- Al3RhN (Pm-3m): PET-OMat-S (machine-learned potential) longitudinal sound velocity vl (polycrystalline) 6.700 km s⁻¹, polycrystalline transverse sound velocity 2.946 km s⁻¹, ΘD (elastic) 428.5 K
- TaWS2Se2 (No. 6): PBE+D3(BJ) average Ta-site bond length (6 nearest neighbors) 2.542 angstrom
- Ag3Zn3AlSn intermetallic (No. 6), lattice parameters set to Ag3Zn3InSn values: DFT (PBEsol) average distance from each atom to its closest neighbor 2.745 angstrom, average Al-site bond length (10 nearest neighbors) 2.987 angstrom
- YTaO4 (yttrium tantalate) (No. 12): AM05 volume per atom 15 A^3/atom [expt.: YTaO4 (P2/c): volume = 12.25 Å³/atom (diffraction)]
- Cd4SSeTe2 (No. 6), +1% axial strain in the [010] direction: DFT (PBE) unit-cell parameter a 7.303 angstrom, lattice parameter b 4.514 angstrom, unit cell dimension c 7.707 angstrom, density ρ 5.333 g/cm³, average distance from each atom to its closest neighbor 2.670 angstrom, smallest first-neighbour distance of tellurium 2.800 angstrom
- beryllium lead arsenide BePbAs2 (No. 160), lattice parameters set to BeSnAs2 values: DFT (PBE) electronic DOS g(EF) 0.104 states/eV per atom
- VS2 (P-3m1), on the lattice of HfS2: PBE+D3(BJ) density of electronic states g(E) within roughly 0.2 eV on either side of the Fermi level 0.927 states/eV per atom, average electron speed at the Fermi level 1.394 10⁵ m/s, spin polarization near the Fermi level 89.73 %, maximum local spin moment 1.219 μB
- copper indium aluminum oxide Cu2InAlO4 (No. 44), biaxial ε∥ = -0.5%, (100) plane: DFT (PBE) volume per atom 12 A^3/atom
- gaspéite (nickel carbonate): MACE-MPA-0 (machine-learned potential) volume per atom 9 A^3/atom [expt.: volume = 8.98 Å³/atom (diffraction)]
- GaB3PSb2As (No. 6): DFT (r2SCAN) average B-site bond length (4 nearest neighbors) 2.204 angstrom
- MgGeNAs (No. 156): DFT (r2SCAN) E_form -0.4 eV atom⁻¹
- Bi2OSe2 (No. 129): PBE+D3(BJ) calculated minimum direct energy gap 0.792 eV
- YTiSi (P4/nmm): DFT (PBEsol) volume per atom 20 A^3/atom
- titanium tantalum tungsten nitride TiTaWN3 (No. 6): optB88-vdW E_form -1.3 eV atom⁻¹
- PtAu (R-3m): EAM (force field) Voigt–Reuss–Hill shear modulus 45.51 GPa, Young's modulus E in the Hill approximation 125.7 GPa, energy difference ΔE with respect to the P-6m2 phase -16.32 meV/atom, ν (Hill average) 0.381, longitudinal sound velocity vl (polycrystalline) 3.522 km s⁻¹, polycrystalline transverse sound velocity 1.546 km s⁻¹
- hafnium zirconium nitride Hf4ZrN5 (No. 71), biaxial ε∥ = +1%, (001) plane: PET-OMAD-S (machine-learned potential) elastic strain energy 3.696 meV/atom, average in-plane stress (σxx + σyy)/2 (tensile > 0) 5.055 GPa